rhombohedral Zn₃S₂Se (#146) | PET-MAD-S 1.6+D3(BJ) (machine-learned potential) | V/N 20 Å³/atom
WC-type molybdenum mononitride (#187) | PET-MAD-S 1.6 (machine-learned potential) | lowest q = 0 optical phonon frequency ν_opt (minus sign if imaginary) 297.5 cm⁻¹
orthorhombic Al₃Ga₂Sb₅ (#44), ε_biax = -1.5% in the (100) plane | DFT (PBEsol) | hole conductivity effective mass (directional harmonic mean) 0.135 m_0 | E_strain 4.585 meV per atom | ⟨σ∥⟩ (tension positive) -1.670 GPa
Hf₂SSe₃, ultrathin sheet | DFT (PBEsol) | formation energy from the elements -1.4 eV per atom
BaSr2O3 (P-3m1) | rigid-ion Morse (force field) | lowest q = 0 optical phonon frequency ν_opt (minus sign if imaginary) 88.83 cm⁻¹
hcp Li (P63/mmc), +2% uniaxial strain along [11-20] | MEAM (force field) | V/N 21 Å³/atom; vs experimental value: unstrained Li (P63/mmc): volume 21.34 Å³/atom (78 K, diffraction)
rhombohedral Fe₂BiScO₆ (#146), magnetic ordering: ferromagnetic | DFT-LDA (remark: doubtful) | density of states within about 0.2 eV of the Fermi energy 0.550 states/eV per atom | electron spin polarization in an energy window around EF -78.42 %
trigonal WSSe (#156) | WC | density of states within about 0.2 eV of the Fermi energy 0.372 states/eV per atom | average band velocity magnitude at EF 3.754 10⁵ m/s
orthorhombic NiCo₂Rh (#25), uniaxial strain ∥ [010]: +1.2% | DFT (PBE) | density of states within about 0.2 eV of the Fermi energy 1.040 states/eV per atom | electron spin polarization in an energy window around EF -44.73 % | maximum local spin moment 1.849 μB | E_strain 1.577 meV per atom | uniaxial stress (+ tensile, − compressive) 3.729 GPa
Cd3ZnS2Se2 (Pm) | HSE06@PBE | computed direct gap Eg,dir 1.791 eV
LiZnN (P-43m) | PET-MAD-S 1.6 (machine-learned potential) | compression modulus 108 GPa
trigonal Cd₆S₄SeTe (#156) | MACE-MPA-0 (machine-learned potential) | formation energy from the elements -0.6 eV per atom
Pt5PdGe2Si (Pm) | DFT-LDA | density of states within about 0.2 eV of the Fermi energy 0.234 states/eV per atom
Sn2Ge2SSe7 (Cm), +1% uniaxial strain along [001] | PBE+D3(BJ) | E_strain 0.701 meV per atom | uniaxial stress (+ tensile, − compressive) 0.988 GPa
monoclinic Ga₂InBN₄ (#8), 10 GPa | DFT (PBEsol) | V/N 10 Å³/atom
tetragonal NbBiBa₂O₆ (#123) | CHGNet 0.3.0 (machine-learned potential) | V/N 16 Å³/atom
orthorhombic CrFeCsF₆ (#74) | PBE+U | maximum local spin moment 3.780 μB
WMo₃Te₈, ultrathin sheet | r2SCAN meta-GGA | E_vac − EF 4.7 eV
rhombohedral CSi₇ (#146), uniaxial strain ∥ [112̄0]: -1.5% | DFT (PBEsol) | density of states within about 0.2 eV of the Fermi energy 0.147 states/eV per atom | E_strain 1.795 meV per atom | uniaxial stress (+ tensile, − compressive) -2.435 GPa
Re3S4Cl (P-1) | PBE+D3(BJ) | computed direct gap Eg,dir 1.230 eV
YSc2InN4 (P2/m), +1.2% biaxial strain in the (001) plane | r2SCAN meta-GGA | hole conductivity effective mass (directional harmonic mean) 0.423 m_0 | E_strain 4.535 meV per atom | ⟨σ∥⟩ (tension positive) 5.021 GPa
monoclinic aluminium tantalate (#12) | WC | V/N 12 Å³/atom; vs experimental value: volume 11.73 Å³/atom (diffraction)
W2TeO9 (Imma), Imma order with 67% unlike pairs | r2SCAN meta-GGA | computed band gap Eg 2.0 eV
triclinic Si₃GeO₈ (#1) | r2SCAN meta-GGA | electron effective mass 0.63 m_0
orthorhombic ScSbO₄ (#65) | DFT (PBE) | cell parameter a 6.667 Å | lattice parameter b 6.975 Å | c 3.166 Å | ρ 5.205 g/cm3 | average nearest-neighbor distance 2.020 Å | min. O–1NN distance 1.976 Å
trigonal Bi₂Mg₂Ba (#164), uniaxial strain ∥ [0001]: -1.2% | GLLB-SC | computed band gap Eg 1.5 eV
trigonal lanthanum lutetium oxide (#156) | DFT (PBEsol) | compression modulus 136 GPa
L12 Ni₃Fe (#221) | DFT (PBE) | compression modulus 194 GPa
monoclinic TiFe₃K₂F₁₂ (#12) | PBE+U | maximum local spin moment 3.780 μB
hexagonal VHI (#194) | r2SCAN+rVV10 | density of states within about 0.2 eV of the Fermi energy 0.812 states/eV per atom | electron spin polarization in an energy window around EF 100 % | maximum local spin moment 2.606 μB
W2Se3Te (P3m1), +3% biaxial strain in the (0001) plane, other dimensions held | rev-vdW-DF2 | E_strain 23.71 meV per atom | ⟨σ∥⟩ (tension positive) 5.557 GPa
orthorhombic NiCo₂FeB₂ (#42) | DFT (PBEsol) | largest B–ligand distance in the first coordination shell 2.129 Å